Within LDA, NiPdTe<sub>4</sub> (P2/m, monoclinic) is found to have a volume of 22.4 Å³/atom.
Within rVV10, AgGeS<sub>2</sub>Se (C2/m, monoclinic) is found to have a volume of 23.8 Å³/atom.
GeO (I4/m) was studied in rVV10, where its volume equals 17.6 Å³/atom.
Ba<sub>3</sub>In<sub>2</sub>O<sub>6</sub> (I4/mmm, tetragonal) (-2% isotropic strain within the (110) plane) was studied in BEEF-vdW, where its volume equals 17.6 Å³/atom. In the lab, unstrained Ba3In2O6 (I4/mmm) shows a volume of 17.29 Å³/atom (diffraction).
AsNY<sub>2</sub> (P4/mmm, tetragonal) (at p = 5 GPa) was studied in r²SCAN+rVV10, where its volume equals 19.0 Å³/atom.
Within BEEF-vdW, Pd2Au2Sn (I4/mmm) is found to have a volume of 18.1 Å³/atom.
ordered Zr<sub>1.5</sub>Ti<sub>1.5</sub>Te<sub>2</sub> (Amm2, orthorhombic) was studied in HSE06+D3(BJ), where its volume equals 21.5 Å³/atom.
Within vdW-DF-cx, Ag<sub>2</sub>CdSe<sub>3</sub>SiTe (Cm, monoclinic) is found to have a volume of 25.9 Å³/atom.
AsKNaRb (P6<sub>3</sub>mc, hexagonal) was studied in GGA-PBEsol, where its volume equals 33.5 Å³/atom.
Within GGA-PBEsol, MgCu2HfTe4 (I-42m) (-1% biaxial strain in the (001) plane) is found to have a volume of 28.9 Å³/atom.
Within HSE06+D3(BJ), PtTe (R-3m, rhombohedral) (-1.6% isotropic strain within the (0001) plane) is found to have a volume of 21.0 Å³/atom. Experimentally, unstrained PtTe (R-3m) has a volume of 22.65 Å³/atom (diffraction).
LaO<sub>6</sub>Y<sub>3</sub> (Cm, monoclinic) was studied in MACE-MPA-0+D3(BJ) (machine-learned potential), where its volume equals 14.3 Å³/atom.